Computed values

| crystal | symmetry | case | expt. | method | result |
|---|---|---|---|---|---|
| chalcopyrite CuAlS2 | I-42d | - | - | HSE06 with spin-orbit coupling | excess of the least direct gap over the band gap by HSE06 with spin-orbit coupling 0.00 eV; narrowing of HSE06's band gap by spin-orbit coupling 0.01 eV |
| V$_4$NbC$_4$ | I4/m | - | - | PBEsol | volume 10.1 Å³/atom |
| Ti2WB2P2 | P63/mmc | no spin | - | r2SCAN | density 7.19 g/cm³; cohesive energy 6.16 eV/atom; states at Fermi level 0.20 per eV per atom |
| U$_2$AsN$_2$ | P$\bar{3}$m1 | - | - | PBE | volume 17.1 Å³/atom |
| RbB$_2$F$_7$ | C2 | - | - | r2SCAN | computed band gap 8.75 eV |
| Mn3O4 | I41/amd | element: Mn | - | r²SCAN+U+V | mean U by linear response in r2SCAN 6.32 eV; mean V to the ligands by linear response in r2SCAN 0.92 eV |
| Ti4CN3 | Pm-3m | - | - | r2SCAN | volume 9.6 Å³/atom |
| CaSnN2 | P6_3/mmc | - | CaSnN2 (R-3m): band gap 2.3 eV (UV-vis diffuse reflectance) | HSE06 | computed band gap 2.67 eV |
| lithium thiogallate | I$\bar{4}$2d | - | LiGaS2 (Pna21): density 2.94 g/cm³ (calculated X-ray density) | r2SCAN | density 2.92 g/cm³ |
| NaCu3Te2 | R-3m | - | - | HSE06 | computed least direct gap 1.14 eV |
| LiFeAs | Pnma | - | LiFeAs (P4/nmm): volume 14.94 Å³/atom (100 K, diffraction) | PBE | volume 14.4 Å³/atom |
| SnAu$_2$BaS$_4$ | C222$_1$ | - | - | HSE06 | computed band gap 1.48 eV |
| MgFeGe | Pnma | - | - | r2SCAN | magnetic moment 0.00 μB/atom |
| Fe$_2$LaGe$_2$ | I4/mmm | - | band gap 0 eV (a metal, no gap) | PBE | computed band gap 0.00 eV |
| alpha-iron phosphate | P3$_1$21 | - | FePO4 (Pnma): ordered moment 4.15 μB (for Fe, at 2 K, by neutron diffraction, on a powder) | PBE | largest atomic moment 3.60 μB; magnetisation 0.00 T; lead of parallel spins over the best other order -49.4 meV per magnetic atom |
| Ru2Os5B4 | R-3m | - | - | r2SCAN | shear modulus 224 GPa; Young's modulus 559 GPa |
| RhNaSi | Pnma | - | - | r2SCAN | volume 16.3 Å³/atom |
| MnLiGeF$_7$ | Pnn2 | - | - | r²SCAN+rVV10 | density 4.00 g/cm³; energy above competing phases 36 meV/atom; cohesive energy 4.42 eV/atom |
| LiTiPdGa | F-43m | - | - | HSE06 | magnetic moment 0.00 μB/atom |
| Os$_4$ReTa$_5$ | R$\bar{3}$m | NM calculation | - | PBE | shear modulus 50 GPa; Young's modulus 140 GPa |
| PbCdPo$_2$ | P2$_1$2$_1$2$_1$ | - | - | r²SCAN+rVV10 | bulk modulus 27 GPa |
| SnInGd$_6$ | Fm$\bar{3}$m | - | - | PBE | formation energy -0.39 eV/atom |
| MgWTcO6 | P-42_1m | - | - | r²SCAN+U | largest atomic moment 1.58 μB; magnetisation 0.00 T; lead of parallel spins over the best other order -119 meV per magnetic atom |
| Np$_2$Se$_3$S$_2$ | P4$_2$/mcm | - | - | r2SCAN | volume 22.3 Å³/atom |